Cs2PtSe16 [P-4b2] | HSE06 | theoretical band gap: 1.66 eV
AlVO3 [R3c] | r2SCAN+U | theoretical band gap: 1.40 eV
BaRh3Ga2 [P6/mmm] | r²SCAN | theoretical band gap: 0.00 eV
CaHgTi2O6 [Cmcm] | r2SCANh | theoretical band gap: 3.33 eV
AgZn4Pd2AuO8 [Pmmm] | HSE06 | theoretical band gap: 1.95 eV
ordered Ba0.5Ca0.5O2 [P-1] | an optimally tuned hybrid with spin-orbit coupling | theoretical band gap: 6.34 eV
Y2SnSe2 [P4/nmm] | rev-vdW-DF2 | theoretical band gap: 0.00 eV
Zr5Pb3 [P6_3/mcm] | r²SCAN | theoretical band gap: 0.00 eV [measured: band gap = 0 eV (D8_8, a metal, no gap)]
BaRh2Ge2 [I4/mmm] | r²SCAN | theoretical band gap: 0.00 eV
Zn4Si10O23F2 [C2] | HSEsol | theoretical band gap: 5.77 eV
InGaAl3BiSb4 [R3m] | HSE06+D3 | theoretical band gap: 0.84 eV
Li2CdSiTe4 [I-4] | HSE06 | theoretical band gap: 2.46 eV
AlAs [P63mc] | HSE06 | theoretical band gap: 2.30 eV [measured: AlAs (zincblende, F-43m): band gap = 2.13 eV (300 K)]
ScMgPdIn [F-43m] | HSE06 | theoretical band gap: 0.00 eV
thortveitite-type Sc2Ge2O7 [C2/m] | HSE06 | theoretical band gap: 6.38 eV
YScTe2Se2 [P-1] | HSE06 | theoretical band gap: 0.94 eV
CuBe3AlO5 [P3m1] | r²SCAN | theoretical band gap: 2.71 eV
BaGe [Cmcm] | r²SCAN | theoretical band gap: 0.00 eV
dolomite-type BaTi(BO3)2 | r2SCANh | theoretical band gap: 3.89 eV
CsBi [P2_1/c] | HSE06 | theoretical band gap: 0.71 eV
TaNi4H4 [I4/m] | GGA-PBEsol | theoretical band gap: 0.00 eV
Sr3Ca2LuAlSn5O18 [P2_1/m] | HSE06 | theoretical band gap: 4.19 eV
RaNiO3 [P63/mmc] | HSE06 | theoretical band gap: 3.23 eV
Be3N2 [R3m] | r2SCAN+rVV10 | theoretical band gap: 3.39 eV [measured: Be3N2 (Ia-3): band gap = 3.8 eV (film, ellipsometry)]